DFT results

With GGA-PBEsol, we obtain for Pd₇Fe₂ (Fmmm, #69) (spin-restricted) a cell volume per atom of 13.6 Å^3/atom.
Calculations on Cu₃SbS₄ (P4̄3m, #215) (-1% biaxial strain parallel to (110)) with SevenNet-l3i5 (machine-learned potential) yield a cell volume per atom of 21.1 Å^3/atom. As measured, unstrained Cu3SbS4 (I-42m) has a volume of 19.55 Å³/atom (diffraction).
Calculations on C₁₀Br₈ (P2₁/c, #14) with DFT-LDA yield a cell volume per atom of 20.0 Å^3/atom. Experiment gives C10Br8 (Pbcn) a volume of 20.44 Å³/atom (100 K, diffraction).
With GGA-PBEsol, we obtain for Cd₂Ge₂As₃P (C2, #5) a cell volume per atom of 24.2 Å^3/atom.
Calculations on cubic PbCsBr₃ (Pm3̄m, #221) (-4.5% strain applied along the [001] axis) with PET-OMAD-S (machine-learned potential) yield a cell volume per atom of 39.1 Å^3/atom. Experiment gives unstrained PbCsBr3 (Pm-3m) a volume of 40.45 Å³/atom (diffraction).
With GGA-PBEsol, we obtain for NiY₅Se₄ (I4/m, #87) (+0.8% biaxial strain parallel to (001)) a cell volume per atom of 23.1 Å^3/atom.
Calculations on Mo₅Zr₃ (Im3̄m, #229) with r²SCAN yield a cell volume per atom of 17.7 Å^3/atom.
With vdW-DF2, we obtain for Co₆Hf₂B (Fm3̄m, #225) a cell volume per atom of 12.6 Å^3/atom.
With EAM (force field), we obtain for Cu₅Ag₆Co (Immm, #71) a cell volume per atom of 14.8 Å^3/atom.
With MACE-MPA-0 (machine-learned potential), we obtain for rutile (TiO₂) a cell volume per atom of 10.7 Å^3/atom. In experiments on it, the volume is 10.40 Å³/atom (diffraction).
With DFT-LDA, we obtain for InMgCu₂Ag₂Sc₂ (P4̄m2, #115) a cell volume per atom of 16.7 Å^3/atom.
With PET-OMat-S (machine-learned potential), we obtain for Sn₃Ge₂Si₇ (P3m1, #156) a cell volume per atom of 24.6 Å^3/atom.
Calculations on AuSn4InSb4 (P2) (-1% uniaxial strain along [001]) with GGA-PBEsol yield a cell volume per atom of 26.4 Å^3/atom.
Calculations on CsSbN₂ (Fd3̄m, #227) (under an applied pressure of 4 GPa) with r²SCAN yield a cell volume per atom of 21.2 Å^3/atom.
With PET-OMAD-S (machine-learned potential), we obtain for CuV₃ (Pm3̄m, #221) a cell volume per atom of 12.5 Å^3/atom.
Calculations on Nb₅Te₂ (I4/mmm, #139) (-2% biaxial strain parallel to (001)) with r2SCAN+D3(BJ) yield a cell volume per atom of 20.4 Å^3/atom.
With SevenNet-l3i5 (machine-learned potential), we obtain for Ni₅Ir (P6̄2m, #189) (under an applied pressure of 16 GPa) a cell volume per atom of 10.9 Å^3/atom.
With GGA-PBEsol, we obtain for La2NiCdO6 (R-3) (R-3 order with 50% unlike pairs) a cell volume per atom of 12.6 Å^3/atom.
Calculations on Zn₂TlCsP₂ (P3̄m1, #164) with GGA-PBEsol yield a cell volume per atom of 25.0 Å^3/atom.
With BEEF-vdW, we obtain for BaZn2Si (R3m) a cell volume per atom of 25.1 Å^3/atom.
Calculations on α-Cu₂BaSe₂ (-1.5% biaxial strain parallel to (001)) with GGA-PBEsol yield a cell volume per atom of 20.4 Å^3/atom. In experiments on unstrained Cu2BaSe2 (Pnma), the volume is 21.78 Å³/atom (diffraction).
With r²SCAN, we obtain for CsHgTlCl6 (P312) (+2% uniaxial strain along [11-20]) a cell volume per atom of 35.4 Å^3/atom.
With MACE-MPA-0 (machine-learned potential), we obtain for Sc₄Sb₂AsP (P3̄m1, #164) a cell volume per atom of 22.4 Å^3/atom.
With rVV10, we obtain for CO₂ (P4₂/mnm, #136) (under an applied pressure of 4 GPa) a cell volume per atom of 11.3 Å^3/atom. In the lab, CO2 (Pa-3) at ambient pressure shows a volume of 14.82 Å³/atom (150 K, diffraction).